WMo₂S₆ (Cm) by PBE+D3(BJ) => average volume per atom 17.2 Å3/atom
ordered Cd₀.₇₅Zn₀.₂₅Te (Cm) by GGA-PBEsol => average volume per atom 32.3 Å3/atom
InGa₂PSb₂ (Cm) by PET-OMAD-S (machine-learned potential) => average volume per atom 27.2 Å3/atom
ordered WSe₀.₅Te₁.₅ (C2/m) by rev-vdW-DF2 => average volume per atom 24.4 Å3/atom
ordered Zr₀.₂₅Ti₀.₇₅O₂ (P1) by MACE-MPA-0+D3(BJ) (machine-learned potential) (remark: doubtful: the cells may differ in a second way, such as a distortion that only some of them made, so their differences needn't come from the stated change) => average volume per atom 12.4 Å3/atom
alumina (R3̄) by SevenNet-l3i5 (machine-learned potential) => average volume per atom 9.2 Å3/atom; vs measured: Al2O3 (R-3c): volume = 8.47 Å³/atom (diffraction)
InAlO3 (R-3c) by GGA-PBE => average volume per atom 10.4 Å3/atom
PbCdTe₂ (Pmn2₁) by GGA-PBE => average volume per atom 34.8 Å3/atom
spinel MgGa2O4 (Fd-3m) by MACE-MPA-0 (machine-learned potential) => average volume per atom 10.8 Å3/atom
ordered PdSi₀.₂₅Ge₀.₇₅ (Pm) by MACE-MPA-0 (machine-learned potential) => average volume per atom 16.0 Å3/atom
GaAl₂AsSb₂ (P3m1) by PET-OMat-S (machine-learned potential) => average volume per atom 27.8 Å3/atom
Ba2ZrTiO6 (P4/mmm) by GGA-PBE => average volume per atom 14.1 Å3/atom
Co₃NiCu₂ (C2/m) by EAM (force field) => average volume per atom 11.3 Å3/atom
1T-platinum diselenide (P3̄m1) by optB88-vdW => average volume per atom 21.7 Å3/atom; vs measured: volume = 20.18 Å³/atom (diffraction)
MnIrSi (Pnma) by GGA-PBE => average volume per atom 14.0 Å3/atom
AlIn₂B₃N₆ (Cm) by GGA-PBEsol => average volume per atom 10.6 Å3/atom